| compound | symmetry | system | functional | remark | result | experiment |
|---|---|---|---|---|---|---|
| Sn2Zn2Sr | P21/m | (100) facet, thickness t = 14.0 Å | r²SCAN | doubtful | density of states within about 0.2 eV of the Fermi energy 0.264 states/eV per atom | - |
| ReSeTe | P-1 | sheet, 2 layers | MS-B86bl | - | IP 4.72 eV | - |
| Sn2Ge7Si7 | Pm | As substituting for Sn (next to 3 Ge and 1 Si), 1 in 4 | LDA | doubtful: it includes the strain energy of another functional's geometry | energy of substitution 0.10 eV | - |
| TiBaO3 | Amm2 | Au_Ti, 1-in-6 replacement | GGA-PBEsol | - | lattice parameter along the a axis 3.958 angstrom; unit-cell parameter b 5.698 angstrom; unit cell dimension c 5.701 angstrom; average bond length at the dopant site (6 nearest neighbors) 2.090 angstrom; volume change per atom 1.310 % | - |
| Sn2Pd4Mg | R-3m | - | r²SCAN | - | cell volume per atom 18.0 Å³ per atom | - |
| Al2Au2Zr | P4/nmm | (100) facet, thickness t = 8.1 Å | LDA | - | work function φ 4.72 eV | - |
| Ni2RuY3 | P4/mmm | - | GGA-PBEsol | - | formation enthalpy -0.36 eV per atom | - |
| MgV2O6 | C2/m | - | rSCAN | - | formation enthalpy -2.70 eV per atom | formation enthalpy = -2200 kJ/mol (298 K, Kubaschewski's thermochemical tables) |
| Cu4Ti | Pnma | (100) facet, thickness t = 6.7 Å | EAM (force field) | - | surface formation energy 1.62 J/m² | - |
| low-pressure Mg3BN3 | - | Pt_B, 1-in-6 replacement | r²SCAN | - | energy of substitution 4.76 eV | - |
| SnRaLi2Se4 | I-42m | - | r²SCAN | - | m_e* 0.49 m_e | - |
| In6Ir4Sr | I-42m | - | r²SCAN | - | lattice parameter along the a axis 6.987 angstrom; unit cell dimension c 9.995 angstrom; mass density 10.52 g/cm³; mean NN distance 2.702 angstrom; min. internuclear distance 2.609 angstrom | - |
| Cu2SnBi | P-3m1 | - | MACE-MPA-0 (machine-learned potential) | without LO-TO splitting | ω_max(Γ) 185 1/cm | - |
| Al2MnWO8 | Cmmm | neutral Al-on-W antisite, 48-atom cell | LDA | doubtful: the moment doesn't fit the electron count, so bands are partly filled on this k-mesh | total magnetic moment per cell 9.105 μ_B; maximum atom-resolved spin moment 2.443 μ_B | - |
| Pd6ZrSc | P4/mmm | Hf_Zr, 1-in-4 replacement | LDA | doubtful | density of states within about 0.4 eV of the Fermi energy 0.387 states/eV per atom | - |
| BaSrHg4 | F-43m | - | HSE | - | theoretical bandgap 0.00 eV | - |
| Pt2FeTi | - | (100)-cut slab, thickness ≈ 8 Å, indexed as {110} in the underlying tetragonal cell, Ru substituted for the outermost Fe | r²SCAN | doubtful | work function φ 4.66 eV | - |
| MoW2HfSi7As | Amm2 | dopants on nearby sites | r2SCAN+rVV10 | doubtful: the reference from which the result counts may be unsound | pair interaction energy E_int (negative values indicate attraction) 0.009 eV | - |
| BaCuCrAs2 | I-4m2 | - | PET-OMat-S (machine-learned potential) | - | lowest zone-center optical phonon frequency (negative if imaginary) 76.03 1/cm | - |
| Sn2In3RhSc3 | P-62m | (10-10) facet, thickness t = 12.7 Å | HSE | - | theoretical bandgap 0.00 eV | - |
| HfTiNbSn | P4mm | (110) surface, 7.4 Å film | HSE | doubtful: it includes the strain energy of another functional's geometry | surface formation energy 1.69 J/m² | - |
| W | Pm-3n | Sn_W (14-fold site), 1-in-32 replacement | optB86b-vdW | doubtful: it includes the strain energy of another functional's geometry | energy of substitution 1.77 eV | - |
| Ga6Zr10N | P-31m | neutral N_Ga, cell size N_atoms = 34 | r²SCAN | - | density of states within about 0.4 eV of the Fermi energy 0.715 states/eV per atom | - |
| ordered W0.125Mo0.875 | P4/mmm | neutral Mo_W, cell size N_atoms = 32 | HSE | - | density of states within about 0.4 eV of the Fermi energy 0.457 states/eV per atom | - |
| PbZr2C MAX phase | - | (11-20) facet, thickness t = 5.1 Å | HSE | doubtful | density of states within about 0.2 eV of the Fermi energy 0.483 states/eV per atom | - |
| YMg2As2 | P-3m1 | (10-11) facet, thickness t = 13.1 Å | HSE | - | density of states within about 0.2 eV of the Fermi energy 0.282 states/eV per atom | - |
| ordered BiSbSe0.5Te2.5 | C2/m | - | r2SCAN0 | - | theoretical maximum bandgap in the neighbourhood of the Fermi energy 0.934 eV; theoretical electronic gap between occupied and empty levels 0.934 eV | - |
| Ti3Rh2In3 | P-62m | - | r²SCAN | - | lattice parameter along the a axis 7.278 angstrom; unit cell dimension c 3.069 angstrom | - |
| ordered Hg0.5Zn0.5O | I-42d | (110) facet, thickness t = 7.0 Å | PBEsol+D3(BJ) | - | surface formation energy 1.16 J/m² | - |
| MnCuBr6 | C2/m | Ag_Cu, 1-in-4 replacement | rVV10 | - | lattice parameter along the a axis 6.428 angstrom; unit-cell parameter b 10.88 angstrom; unit cell dimension c 6.344 angstrom; average bond length at the dopant site (4 nearest neighbors) 2.728 angstrom; volume change per atom 2.581 % | - |
| Zn2Pt2La | I4/mmm | (100) facet, thickness t = 6.0 Å | HSE | doubtful | density of states within about 0.2 eV of the Fermi energy 0.246 states/eV per atom | - |
| Ba2YO3F | P4/nmm | Sr substituting for Ba (5-fold site), 1 in 8 | r²SCAN | - | energy of substitution 0.10 eV | - |